Simulation summary

CoPt₂Ni₈ (space group C2/m, No. 12), (010) in-plane biaxial strain of +1% / EAM (force field) / volume per atom: 11 Å3/atom
InAl₂BAs₄ (space group Cm, No. 8) / MACE-MPA-0 (machine-learned potential) / volume per atom: 23 Å3/atom
tetradymite-type Bi₂Te₂Se (space group R3̄m, No. 166), under uniaxial strain of +0.75% in the [11̄00] direction / HSE06+D3 / volume per atom: 33 Å3/atom
Nd2FeNiO6 (space group P4/mmm) / GGA-PBEsol / volume per atom: 11 Å3/atom
HfTi₃O₈ (space group Immm, No. 71), under uniaxial strain of -0.8% in the [100] direction / r2SCAN+D3(BJ)-ATM / volume per atom: 11 Å3/atom
H₄MnO₂Cl₂ (space group C2/m, No. 12), under uniaxial strain of -1.5% in the [001] direction / CHGNet 0.3.0 (machine-learned potential) (remark: not the ground state; doubtful: it relaxed to a cell whose proportions differ from the given one's by over 8%) / volume per atom: 14 Å3/atom [lab value: unstrained H4MnO2Cl2 (C2/m): volume = 13.22 Å³/atom (diffraction)]
antiperovskite Ba₃SnO (space group Pm3̄m, No. 221), under uniaxial strain of -3% in the [001] direction / WC / volume per atom: 31 Å3/atom [lab value: unstrained Ba3SnO (Pm-3m): volume = 32.34 Å³/atom (diffraction)]
Ta₂Nb₃Ti₂ (space group R3̄m, No. 166) / HSE / volume per atom: 18 Å3/atom
Cs₂CeI₆ (space group P3̄m1, No. 164) / PET-OMat-S (machine-learned potential) / volume per atom: 50 Å3/atom
Co₃AgAl₃ (space group I4mm, No. 107) / PET-OMat-S (machine-learned potential) / volume per atom: 14 Å3/atom
Mg4ZnHgAs4 (space group P3m1), -3% uniaxial strain along [0001] / r²SCAN / volume per atom: 20 Å3/atom
Cd₂InVAs₄ (space group I4̄, No. 82) / r²SCAN / volume per atom: 26 Å3/atom
Ga2AsBi (space group I-42d), at 3 GPa / AM05 / volume per atom: 26 Å3/atom
Cd₃SeTe₂ (space group C2/c, No. 15) / MACE-MPA-0 (machine-learned potential) / volume per atom: 28 Å3/atom
La4PdPt3Si4 (space group Cc) / PET-OMat-S (machine-learned potential) / volume per atom: 22 Å3/atom
InB₄N₂Sb₃ (space group R3m, No. 160) / BEEF-vdW / volume per atom: 16 Å3/atom
NbSiSe (space group P4/nmm, No. 129) / DFT-LDA / volume per atom: 17 Å3/atom
α-Li₃N, (0001) in-plane biaxial strain of -2% / r2SCAN+D4 / volume per atom: 10 Å3/atom [lab value: unstrained Li3N (P6/mmm): volume = 11.36 Å³/atom (diffraction)]
ReAu3Cu (space group C2/c), -1% biaxial strain in the (100) plane / GGA-PBEsol / volume per atom: 15 Å3/atom
ScMn2Ga4 (space group I4/mmm) / HSE (remark: doubtful) / volume per atom: 17 Å3/atom
In₄AlPAs₄ (space group Cm, No. 8), (001) in-plane biaxial strain of +2% / r²SCAN / volume per atom: 27 Å3/atom
AgGaS₂ (space group R3̄m, No. 166) / r²SCAN / volume per atom: 18 Å3/atom [lab value: AgGaS2 (I-42d): volume = 21.30 Å³/atom (diffraction)]
SbF₃ (space group Ama2, No. 40) / r2SCAN+rVV10 (remark: doubtful: it relaxed to a cell whose proportions differ from the given one's by over 8%) / volume per atom: 15 Å3/atom [lab value: volume = 16.76 Å³/atom (diffraction)]
Bi₂Si₂O₇ (space group C2/m, No. 12), (001) in-plane biaxial strain of -0.5% / HSE / volume per atom: 14 Å3/atom